DFT results

We ran r2SCAN on ordered Sc4Au3In0.5Ga0.5 in C2/m and found that its volume is 19.7 Å^3/atom.
We ran SCAN0 on YCu2BiO2Se2 in Cmm2 (at 15 GPa) and found that its calculated energy band gap is 3.13 eV.
We ran SevenNet-l3i5+D3(BJ) (machine-learned potential) on C4H12Br4FeP in F-43m and found that its volume is 14.5 Å^3/atom.
When CoAu2Cu3Sn6 in P3m1 is calculated with MACE-MPA-0 (machine-learned potential), the arithmetic mean of the Voigt and Reuss shear moduli is 26.78 GPa, the isotropic Young's modulus in the Voigt–Reuss–Hill (VRH) scheme is 72.18 GPa, the elastic modulus C11 is 108.6 GPa, the elastic modulus C12 is 68.51 GPa, the elastic modulus C13 is 55.40 GPa and the elastic modulus C33 is 135.6 GPa.
We ran r2SCAN on Ti2Cu3Ag3 in Pmm2 (ε_biax = +1.2% in the (001) plane) and found that its unit-cell edge length a is 4.533 Å, its length of lattice vector b is 5.771 Å, its unit-cell parameter c is 4.613 Å, its ρ_calc is 8.394 g/cc, its average nearest-neighbor distance is 2.670 Å and its shortest Ti–X distance (X in the first shell) is 2.681 Å.
When BaZrNi2Sb2 in R3m is calculated with SevenNet-0 (machine-learned potential), the elastic modulus C44 is 20.65 GPa, the polycrystalline Poisson's ratio ν (Hill average) is 0.331, the longitudinal wave speed cL in a polycrystal is 3.636 km/s, the transverse acoustic velocity vT in polycrystalline form is 1.826 km/s and the Debye characteristic temperature from elastic data is 209.0 K.
We ran HSE06+D3 on InGaAlTe3 in Cm (ε_biax = +1.6% in the (001) plane) and found that its volume is 33.8 Å^3/atom.
When C23H12F3NO6S4 in P-1 is calculated with rVV10, the unit-cell edge length a is 7.918 Å, the length of lattice vector b is 7.946 Å, the unit-cell parameter c is 18.22 Å, the ρ_calc is 1.778 g/cc and the average nearest-neighbor distance is 1.266 Å. In experiments on it, a = 7.927, b = 8.443, c = 18.761 Å (single crystal, 300 K, single-crystal X-ray diffraction, on the paper's own axes).
We ran PET-MAD-S 1.6 (machine-learned potential) on Ti4CN3 in Cmmm and found that its volume is 9.7 Å^3/atom.
We ran HISS on TaRuCoGa in F-43m (ε_biax = +2% in the (111) plane) and found that its net spin moment is 0.25 μB/atom.
We ran MACE-MPA-0 (machine-learned potential) on ordered In0.375Al0.625P0.125As0.875 in Pm and found that its volume is 25.1 Å^3/atom.
We ran PBEsol on TiGeO4 in Cmmm (using the ZrGeO4 cell parameters) (remark: without LO-TO splitting) and found that its top zone-centre optical mode is 671 cm⁻¹.
We ran r²SCAN+D3(BJ) on C15H7Cl2N4O2 in P21/c (at 2 GPa) and found that its directionally averaged hole effective mass (harmonic mean) is 0.829 m_0.
We ran HSE06 on Sc3InGaN5 in Imm2 (-3% biaxial strain in the (001) plane) and found that its calculated minimum direct energy gap is 1.953 eV, its ΔE vs. the undeformed cell is 32.02 meV per atom and its mean biaxial stress (tension positive) is -15.56 GPa.
We ran r2SCAN on ordered W0.5Mo0.5IrCo2 in Amm2 and found that its N(E) within ~0.2 eV of EF is 0.508 states/eV per atom, its spin polarization near the Fermi level is 13.65 % and its largest single-site spin moment (m_max) is 1.173 μB.
We ran PBEsol on β-beryllium oxide (ε_biax = -0.5% in the (001) plane) and found that its strain perpendicular to the (001) plane is 0.258 %.
We ran r2SCAN on In4P2BiSb in Pmm2 and found that its unit-cell edge length a is 4.425 Å, its length of lattice vector b is 8.870 Å, its unit-cell parameter c is 6.307 Å, its ρ_calc is 5.716 g/cc, its average nearest-neighbor distance is 2.671 Å and its shortest Bi–X distance (X in the first shell) is 2.856 Å.
We ran PBEsol on CaGe3Te4 in Pm and found that its formation energy per atom is -0.44 eV per atom.
We ran PBEsol on SrSn2Se3 in Immm (under uniaxial strain of +1.2% in the [010] direction) and found that its volume is 28.0 Å^3/atom.
We ran HSE06+D3 on SO2 in Aea2 (at 2 GPa) and found that its volume is 16.0 Å^3/atom. In experiments on SO2 (Aea2) at ambient pressure, the volume is 18.45 Å³/atom (143 K, diffraction).
When MgBePb4S6 in Cm is calculated with r2SCAN, the volume is 25.7 Å^3/atom.
When In4Al2Sb3As3 in P-4m2 is calculated with PET-MAD-S 1.6 (machine-learned potential) (remark: without LO-TO splitting), the top zone-centre optical mode is 336 cm⁻¹.
We ran M08-SO on Cs2SiH6 in Fm-3m (under uniaxial strain of -1% in the [001] direction) and found that its calculated energy band gap is 5.08 eV.
We ran r2SCAN on BaSr2Ca3 in P4/mmm (-2% biaxial strain in the (100) plane) and found that its volume is 51.1 Å^3/atom.